Simulation summary

[PBEsol+DMFT] PbNbO₃ (Pm3̄m, no. 221): largest lasting moment of a d shell in the paramagnet = 0.171 μB, largest instantaneous moment of a d shell = 1.487 μB
[r²SCAN+SOC] CaMgYZn (P4mm, no. 99), (110)-oriented surface, slab thickness = 12.6 Å: work function = 3.16 eV
[DFT (PBEsol)] Y₂Ni₄ZnAs₃ (C222, no. 21), gold on the nickel site (Au_Ni) (site 2 of 3), 1 of 12 replaced: substitution energy = 1.01 eV
[MACE-MPA-0 (machine-learned potential)] Ag₄ZnIn₂ (C2/m, no. 12), (100)-oriented surface, slab thickness = 17.4 Å: surface energy = 0.55 J/m2
[r²SCAN+rVV10] Co2Pt7 (Fmmm): net moment = 0.71 μB/atom
[DFT-LDA] ordered ZnAl₁.₅In₀.₅SiN₄ (C2, no. 5) (remark: doubtful: it includes the strain energy of another functional's geometry): energy of formation = -1.45 eV/atom
[HSE06 hybrid DFT] Sr₂Ir₄InGe₃ (P4̄m2, no. 115), neutral germanium on the iridium site (Ge_Ir) (site 1 of 3), 30 atoms/cell: density of states within about 0.4 eV of the Fermi level = 0.373 states/eV per atom
[r2SCAN meta-GGA] Y₄HfZr₂O₁₂ (P1̄, no. 2): energy of mixing from Y4Zr3O12 and Y4Hf3O12 in the P-1 structure = -3.596 meV/atom
[r2SCAN meta-GGA] TaNbMoP3 (Amm2), (010) surface, 6.5 Å film (remark: doubtful: the cells may differ in a second way, such as a distortion that only some of them made, so their differences needn't come from the stated change): work function = 4.30 eV
[rMS-RPBEl] CaPt₆B₂ (P3̄1m, no. 162), neutral boron monovacancy (V_B), 27 atoms/cell: density of states within about 0.4 eV of the Fermi level = 0.360 states/eV per atom
[PET-OMat-S (machine-learned potential)] Mg₃AuZn₂ (P4/mmm, no. 123): energy of formation = -0.27 eV/atom
[optB88-vdW] Mo₃VS₃Te₅ (P1, no. 1), tungsten on the molybdenum site (W_Mo) (site 1 of 3), 1 of 6 replaced (remark: doubtful: it includes the strain energy of another functional's geometry): substitution energy = 0.26 eV
[PET-OMat-S (machine-learned potential)] scheelite-type zirconium silicate, ruthenium on the zirconium site (Ru_Zr), 1 of 4 replaced: substitution energy = 10.05 eV
[SCAN+rVV10] Ni₃Ge (I4/mmm, no. 139), (100)-oriented surface, slab thickness = 5.4 Å: density of states within about 0.2 eV of the Fermi level = 1.140 states/eV per atom
[r2SCAN meta-GGA] lanthanum lutetium oxide (P6₃/mmc, no. 194): energy of formation = -3.80 eV/atom
[PET-OMat-S (machine-learned potential)] Pd₆Ge₂S (P6̄2m, no. 189): lowest optical phonon at the zone centre (negative if imaginary) = 73.79 cm⁻¹
[PET-MAD-S 1.6 (machine-learned potential)] Sc2Al3InTe8 (C2/m): volume = 30.5 Å³/atom
[r2SCAN meta-GGA] Sc₃Rh₂ (P3̄m1, no. 164), (0001)-oriented surface, slab thickness = 5.5 Å: work function = 2.77 eV
[HSE12s] Y₈CTe₃S₃ (R3̄m, no. 166), phosphorus on the sulfur site (P_S), 1 of 6 replaced: density of states within about 0.4 eV of the Fermi level = 0.408 states/eV per atom
[HSE06+D3(BJ)] ordered W₀.₄Mo₀.₆S₂ (Cm, no. 8), atomically thin sheet, 1-layer: theoretical smallest direct gap = 2.235 eV; vs experiment: W0.4Mo0.6S2 (alloy, P63/mmc): optical gap 1.83 eV (film, 5.2 nm, A exciton peak in optical transmission)
[HSE06 hybrid DFT] Sc₂Zn₂O₅ (P3̄m1, no. 164), neutral zinc monovacancy (V_Zn), 36-atom cell, chemical potentials of the pure elements (remark: doubtful: it includes the strain energy of another functional's geometry): defect formation energy = 6.30 eV
[DFT (PBEsol)] Hg₃Zn₄Te₇ (Cm, no. 8): energy of formation = -0.28 eV/atom
[DFT (PBEsol)] lutetium oxyselenide (P6₃/mmc, no. 194), (112̄0)-oriented surface, slab thickness = 7.4 Å: surface energy = 1.12 J/m2
[r²SCAN0] Ga₆P₅Sb (P3m1, no. 156): theoretical widest gap near the Fermi level = 1.224 eV, theoretical gap between filled and empty levels = 1.224 eV
[TM] BaCaAuO2Cl (P2/m): volume = 22.1 Å³/atom
[SevenNet-0 (machine-learned potential)] CdS (Pmmn), (010) surface, 12.7 Å film: surface energy = 0.22 J/m2
[DFT (PBEsol)] Hf₃Sn₅B₄N₄ (Cm, no. 8) (remark: doubtful: the cell and its end members may not have kept one structure): energy of mixing from Hf2BN and Sn2BN in the Cmcm structure = 68.49 meV/atom
[rVV10] BaCaSn, (001) film, about 10 Å thick, with Sr for the outermost Ba: theoretical smallest direct gap = 0.227 eV
[DFT (PBEsol)] Ni₅Cu (P6̄m2, no. 187): density of states within about 0.2 eV of the Fermi level = 1.677 states/eV per atom, spin polarisation near the Fermi level = -77.59 %, largest spin moment on one atom = 0.655 μB
[HSE06 hybrid DFT] Pb₃SSe₂ (P2₁/m, no. 11), (100)-oriented surface, slab thickness = 14.8 Å: mean distance to the nearest neighbour = 2.835 Å, distance between the film's outermost nuclei = 13.78 Å, shortest distance between two atoms = 2.690 Å
[r2SCAN meta-GGA] Sr₃RhN₃ (P6₃/m, no. 176), indium on the rhodium site (In_Rh), 1 of 4 replaced: lattice constant a = 7.702 Å, lattice constant c = 5.343 Å, mean distance from the doped site to its 3 nearest neighbours = 2.103 Å, change in volume per atom = 1.833 %
[BEEF-vdW] TiTaGe (P31m, no. 157): density of states within about 0.4 eV of the Fermi level = 0.824 states/eV per atom